Calculated properties

| crystal | space group | case | method | remark | result |
|---|---|---|---|---|---|
| GaP:Zn ([Zn] = 4×10¹⁴ cm⁻³, ε = +0.15%) | - | - | VASP (PBEsol) | - | dopant ionization energy 55.0 meV; r_rms 2.23 nm |
| neutral OV center in 3C-SiC under (+2, +2, +1.5)% strain | - | - | Our DFT code (r2SCAN) | - | zero-phonon line (ZPL) 1.287 eV; electron–phonon coupling strength (Huang–Rhys factor S) 1.80; Δμ_z -1.86 D |
| SrLaBrF4 | R3m | - | a calculation of Ce³⁺'s light (PBEsol ΔSCF and a learned potential's force constants) | - | width of each of the two Ce³⁺ emission bands at 300 K 251 meV |
| Li2YSiN3 | C2/m | - | DFT (r2SCAN) | - | net magnetic moment μ 0.00 μB per atom |
| Ra-Pd-Tl compound Ra2Pd3Tl | Cm | - | DFT (r2SCAN) | - | density ρ 9.38 g/cm³; formation energy ΔE_cp relative to the most competing phases 45 meV per atom; atomisation energy per atom 3.33 eV atom⁻¹; density of states at the Fermi level 0.37 per eV per atom |
| lutetium telluride Lu2Te3 | R-3 | H interstitial defect (H_{i}) | the study of a defect (r2SCAN+rVV10, against HSE06's band edges) | - | defect formation energy at mid-gap under the most favorable growth conditions 1.62 eV |
| MoS2–WS2 alloy (5% WS2) with niobium and oxygen doping levels of 10^20.6 and 10^16.3 cm⁻³, respectively, grown at 1100 °C (anion share 0, hydrogen pressure 10^−4 bar) and post-annealed at 675 °C | - | - | Our DFT code (r2SCAN) | hydrogen from H2 or its compound with the anion, whichever gives it the lower chemical potential; in holes, at the solubility limit | base-10 logarithm of the doping limit per cm³ 20.29 |
| chalcopyrite AgGaS2(110) slab | I-42d | - | r2SCAN+rVV10 | - | ionisation potential from a semi-local functional 6.06 eV; electron affinity (semilocal DFT) 4.42 eV |